With r²SCAN+D3(BJ)-ATM, we obtain for zinc telluride (ZnTe) (space group R3m) a mean high-frequency relative permittivity of 7.713 and a polarization-averaged long-wavelength refractive index of 2.777. As measured, ZnTe (F-43m) has a refractive index of 2.719 (at 2000 nm, 293 K, recommended fit to published measurements). As measured, ZnTe (zincblende, F-43m) has an electronic permittivity of 7.3.

Calculations on Na2PtBr6 (space group R-3) with PET-MAD-S 1.6+D3(BJ) (machine-learned potential) yield an elastic tensor component C44 of 10.60 GPa, a frequency of the highest optical mode at Γ in the computed cell of 224.3 cm^-1 and a Poisson's ratio (Voigt–Reuss–Hill average) of 0.280.

With HSE06, we obtain for distrontium silicate (Sr2SiO4) (space group Fddd) (remark: without LO-TO splitting) a highest Γ-point phonon frequency of 907 cm^-1.

With HISS, we obtain for Ba2Ca6La3Sr (space group I4mm) (+1.5% biaxial strain in the (110) plane) a volume of 48.7 Å3/atom.

With PBEsol, we obtain for Ag2Cu2TiTe4 (space group I-42m) (-1.5% biaxial strain in the (001) plane) a volume of 25.1 Å3/atom.

With PBEsol on HSE06 bands + SOC, we obtain for BeZnTe2 (space group R3m) a μh in the basal plane at 300 K of 380.3 cm2/V·s, an out-of-plane (c-axis) hole mobility at 300 K of 131.8 cm2/V·s, a μp (∥ strained plane, avg., 300 K) of 380.3 cm2/V·s and a component of the hole mobility tensor normal to the strained plane at 300 K of 131.8 cm2/V·s.

With HSE06, we obtain for CoNi5 (space group P-62m) (remark: doubtful: the run may have ended in a false, metastable or unconverged electronic or spin state) a lowest zone-centre optic mode frequency (negative when imaginary) of -216.6 cm^-1.

With HSE06+BSE, we obtain for gallium sesquioxide (Ga2O3) (space group R-3) (at 3 GPa) a refractive index at 589 nm including excitonic effects of 2.006. When Ga2O3 (β, C2/m) at ambient pressure is measured, the refractive index is 1.9 (approximate, near infrared).

With r2SCAN, we obtain for Hg2LiSe4Tl (space group I-42m) an E_form of -0.50 eV/atom.

With PBEsol, we obtain for Al2B2InN5 (space group Imm2) (-1.5% uniaxial strain along [001]) a volume of 9.1 Å3/atom.

With WC, we obtain for BaTiSe3 (space group P4mm) (remark: without LO-TO splitting) a highest Γ-point phonon frequency of 260 cm^-1.

With r2SCAN, we obtain for 15R-carborundum (space group R3m) (remark: without LO-TO splitting) a highest Γ-point phonon frequency of 945 cm^-1. Experiment gives SiC (R3m) a highest zone-centre phonon of 965 cm⁻¹ (15R, Raman).

Calculations on Na3HCl2 (space group P-3m1) with r2SCAN yield an E_form of -1.46 eV/atom.

With MACE-MPA-0+D3(BJ) (machine-learned potential), we obtain for 1T-HfS2 (space group P-3m1) (+2% uniaxial strain along [1-100]) a volume of 21.8 Å3/atom.

Calculations on NaAlPb2O6 (space group R3) with PBEsol yield a bulk elastic modulus of 113 GPa.

With HSE06, we obtain for CoIrSi4 (space group R-3m) a bulk elastic modulus of 202 GPa.

With HSE06, we obtain for Ag2BInO4 (space group I-4) an E_form of -1.20 eV/atom.

With r2SCAN, we obtain for ordered Mg0.2Zn0.8O (space group I-4m2) a me* of 0.23 m_0.

Calculations on gray arsenic (-1% uniaxial strain along [11-20]) with HSE06+D3(BJ) yield a density of states N(E) averaged over approximately EF ± 0.2 eV of 0.033 states/eV per atom, a total energy per atom referenced to zero strain of 0.642 meV/atom and a uniaxial normal stress (compression negative) of -1.107 GPa.

With r2SCAN, we obtain for Ba2ScSbO6 (space group Fm-3m) a mean high-frequency relative permittivity of 4.199, a polarization-averaged long-wavelength refractive index of 2.049 and a Δn (ne − no) of 0.000.

With PBEsol+DMFT, we obtain for In3Ni2 (space group P-3m1) (-1% biaxial strain in the (11-20) plane) a highest long-lived on-site d-electron moment in the paramagnetic (PM) phase of 0.044 μB, a highest instantaneous on-site magnetic moment of the d electrons of 0.951 μB and a ratio of the quasiparticle effective mass to the band mass of 1.204.

Calculations on Ba4OP2 (space group Cmce) (+1% biaxial strain in the (001) plane) with PBEsol (remark: without LO-TO splitting) yield a highest Γ-point phonon frequency of 384 cm^-1.

Calculations on Sn3Ge4C (space group P3m1) (-1% uniaxial strain along [0001]) with PET-OMAD-S (machine-learned potential) yield a total energy per atom referenced to zero strain of 0.815 meV/atom and a uniaxial normal stress (compression negative) of -1.148 GPa.

With r2SCAN, we obtain for BiNa2O6Ta (space group R3) (at 8 GPa) (remark: without LO-TO splitting) a highest Γ-point phonon frequency of 874 cm^-1.

With PBEsol, we obtain for In2AlGaSe4 (space group I-42m) a lowest zone-centre optic mode frequency (negative when imaginary) of -37.76 cm^-1.

With r²SCAN+D3(BJ), we obtain for copper cyanide (CuCN) (space group P6mm) a volume of 14.7 Å3/atom.

Calculations on N3PSr4 (space group Cm) with PET-OMAD-S (machine-learned potential) (remark: doubtful: the cell and its end members may not have kept one structure) yield an enthalpy of mixing ΔH_mix from the C2/m end members SrN and SrP of 12.03 meV/atom.

Calculations on CFeSe2Ta (space group P3m1) with r²SCAN+rVV10 yield a computed electronic band gap of 0.00 eV.

Calculations on AsCu3Mg2 (space group R-3m) with vdW-DF-cx yield a density of states N(E) averaged over approximately EF ± 0.2 eV of 0.267 states/eV per atom.

With r2SCAN, we obtain for AlCo2Ta (space group Fm-3m) (-2.25% uniaxial strain along [110]) a ρ of 10.53 g/cm3, a mean nearest-neighbour distance of 2.533 Å, a minimum first-shell distance around Co of 2.531 Å, a maximum distance from Co to its first-shell neighbors of 2.580 Å and an average Poisson strain of 0.616 %.

With PBEsol+U+D4, we obtain for Hg3Se2Te (space group P3m1) a bulk elastic modulus of 51 GPa.

Calculations on AlMg2NaSe4 (space group I-42m) (on the lattice of NaMg2AlS4) with PBEsol+D3(BJ) yield a computed minimum direct band gap of 2.970 eV.